Simulation summary

Q: What does DFT-r2SCAN give for H4MnAs3NS6 in R3?
A: The average electron effective mass is 0.98 m_0.

Task: estimate the DFT-r2SCAN result for Bi5Ir2O12 in No. 12.
Answer: enthalpy of formation -1.1 eV atom⁻¹

Q: What does DFT-PBEsol give for BaGeO6Os in No. 149?
A: The cell volume per atom is 14 Å^3/atom.

Q: What does DFT-r2SCAN give for AlCaCl5 in No. 15 (cell parameters taken from CaTiCl5)?
A: The mh* (harmonic average over directions) is 2.081 m_0.

Q: What does PET-OMat-S (machine-learned potential) give for AlRu5W4 in No. 123?
A: The arithmetic mean of the Voigt and Reuss shear moduli is 110.2 GPa, the Young's modulus E in the Hill approximation is 291.3 GPa, the stiffness matrix element C11 is 436.1 GPa, the stiffness matrix element C12 is 140.1 GPa, the stiffness matrix element C13 is 238.7 GPa and the stiffness matrix element C33 is 349.2 GPa.

Task: estimate the DFT (LDA) result for rhombohedral S (biaxial ε∥ = +1.5%, (0001) plane).
Answer: average electron effective mass 0.64 m_0

Q: What does DFT-PBEsol give for Cr2HfN5Ti2 in No. 160 (R3m site ordering, fraction of unlike pairs = 30%) (remark: not the ground state)?
A: The enthalpy of formation is -1.3 eV atom⁻¹.

Q: What does DFT-r2SCAN give for CoFe4Ni15 in No. 123 (-1% [110] uniaxial strain)?
A: The electronic DOS in a window of about ±0.4 eV centered on the Fermi energy is 0.706 states/eV per atom, the near-EF spin polarization is -59.95 %, the largest atomic spin magnetic moment is 3.210 Bohr magnetons, the total energy per atom referenced to zero strain is 1.074 meV per atom and the σ_uniaxial (tensile > 0) is -3.309 GPa.

Q: What does DFT-r2SCAN give for CdMgS2 in No. 156 (biaxial ε∥ = +1%, (10-10) plane)?
A: The mh* (harmonic average over directions) is 0.596 m_0, the total energy per atom referenced to zero strain is 1.245 meV per atom and the mean biaxial stress (tension positive) is 0.830 GPa.

Task: estimate the DD-RSH-CAM result for Bi2O9Si3 in No. 176 (under 8 GPa).
Answer: calculated minimum direct band gap 6.318 eV

Q: What does HISS give for Bi2O4Pb in No. 12 (remark: doubtful)?
A: The average electron effective mass is 0.60 m_0.

Q: What does DFT-PBEsol give for O6Rh2Sr in No. 162?
A: The a-axis lattice constant is 5.198 angstrom, the length of lattice vector c is 5.154 angstrom, the D_calc is 5.362 g/cm³ and the average nearest-neighbour interatomic distance is 1.996 angstrom.

Task: estimate the OFR2 result for Ag2BiPd3 in No. 65.
Answer: enthalpy of formation -0.1 eV atom⁻¹

Task: estimate the DFT-PBEsol result for Cu3Na2P2Rb in No. 166.
Answer: a-axis lattice constant 5.300 angstrom, length of lattice vector c 19.65 angstrom, D_calc 4.001 g/cm³ and average nearest-neighbour interatomic distance 2.598 angstrom

In the lab, unstrained O4TiZr (alloy, Pbcn) shows a band gap of 3.65 eV (diffuse reflectance at room temperature).
Task: estimate the DFT (LDA) result for O4TiZr in No. 47 (uniaxial [010] strain of +2.4%, laterally clamped).
Answer: calculated energy gap 1.7 eV

Q: What does DFT-HSE06 give for BaSrZnBi2 in Cmc21 (on the lattice of BaCaZnBi2)?
A: The calculated energy gap is 0.5 eV.

Task: estimate the SOGGA11 result for In3Pd4 in No. 139.
Answer: cell volume per atom 19 Å^3/atom

Q: What does r²SCAN+rVV10 give for Co2Fe5Ni5 in No. 12 ([010], [001] shear strain component = +3.38%)?
A: The magnetization M is 1.8 μB/atom.

Q: What does DFT-HSE06 give for Ba2Sb2Sr in No. 164?
A: The average electron effective mass is 0.39 m_0.

Task: estimate the DFT-r2SCAN result for Al3O7V in No. 160 (cell parameters taken from Ga3VO7).
Answer: calculated energy gap 3.4 eV

Task: estimate the DFT (LDA) result for Hf7Si in No. 139.
Answer: electronic DOS in a window of about ±0.2 eV centered on the Fermi energy 1.129 states/eV per atom

Task: estimate the DFT-r2SCAN result for C3NbTiW2 in No. 8.
Answer: enthalpy of formation -0.5 eV atom⁻¹

Q: What does DFT (LDA) give for CuMnRbTe2 in No. 119 (uniaxial [001] strain of +2.4%, laterally clamped)?
A: The magnetization M is 1.0 μB/atom.

Task: estimate the DFT-HSE06 result for NbO5Ta in No. 8.
Answer: calculated minimum direct band gap 4.548 eV